- IrPdCo₂Si₂ [P4mm]: GGA-PBEsol elastic tensor component C13 199.8 GPa, elastic tensor component C33 377.1 GPa, elastic tensor component C44 75.21 GPa, largest atomic spin magnetic moment 0.346 μB, Poisson's ratio from the Hill-averaged bulk and shear moduli 0.351, isotropic aggregate VP 5.713 km/s
- Mg₂PdZn₅ [I4/mmm], neutral vacancy on the Pd sublattice, 32-atom cell, from the pure elements: MACE-MPA-0 (machine-learned potential) E_f 1.73 eV
- Ta₂NbSi₂ [P4/mbm]: GGA-PBEsol formation energy -0.63 eV per atom
- HfIr₂Zn [Fm3̄m], Al substituting for Zn, 1 in 8: HSE (remark: doubtful) density of states within about 0.4 eV of the Fermi energy 0.259 states/eV per atom
- CsK₂InBr₄ [I4/mmm]: HSE average volume per atom 40.8 Å^3/atom
- ilmenite CdTiO3 [R-3]: HSE average volume per atom 11.9 Å^3/atom [measured: volume = 11.85 Å³/atom (diffraction)]
- inverse Heusler Fe₂CoAl: GGA-PBEsol elastic tensor component C12 164.6 GPa, elastic tensor component C44 157.6 GPa, largest atomic spin magnetic moment 2.513 μB, Poisson's ratio from the Hill-averaged bulk and shear moduli 0.283, isotropic aggregate VP 6.741 km/s, polycrystalline transverse sound velocity 3.711 km/s
- Ca2AuO2Br [R-3m]: DFT-LDA effective mass of electrons 0.56 m_0
- Mg₂SeI₂ [R3̄m], two-dimensional structure, 2 layers: HSE06+D3 theoretical Eg^dir 3.963 eV, directionally averaged hole effective mass (harmonic mean) 0.500 m_0
- LaAu₂Ge₂ [I4/mmm], neutral vacancy on the La sublattice, 25-atom cell: HSE density of states within about 0.4 eV of the Fermi energy 0.269 states/eV per atom
- InGa₆As₃Sb₄ [Imm2], neutral vacancy on the Sb sublattice (site 4 of 4), 28-atom cell, from the pure elements: r2SCAN+D3(BJ)+SOC (remark: doubtful: it includes the strain energy of another functional's geometry) E_f 3.28 eV
- Be₂HgZn₃S₆ (1 0 0) [C2], 11.1 Å film: HSE theoretical Eg^dir 3.315 eV
- FeCoP₄ [P2/m], C substituting for P (next to 2 Co, 1 Fe and 1 P), 1 in 16: PBEsol+DMFT largest paramagnetic-state d-shell local moment at long times 0.217 μB, largest instantaneous d-shell moment m_inst 1.593 μB
- RbCdIrCl₆ (112̄0) [P312], 9.8 Å film: HSE conduction band minimum below the vacuum level 4.76 eV
- Mn₂CoAl₃ [P4/mmm], Cd substituting for Al (12-fold site), 1 in 12: GGA-PBEsol ΔE_sub 1.50 eV
- VZrS₂Se₂ [P3̄m1]: GGA-PBEsol density of states within about 0.4 eV of the Fermi energy 0.459 states/eV per atom, electron spin polarization in an energy window around EF 55.26 %, largest atomic spin magnetic moment 1.081 μB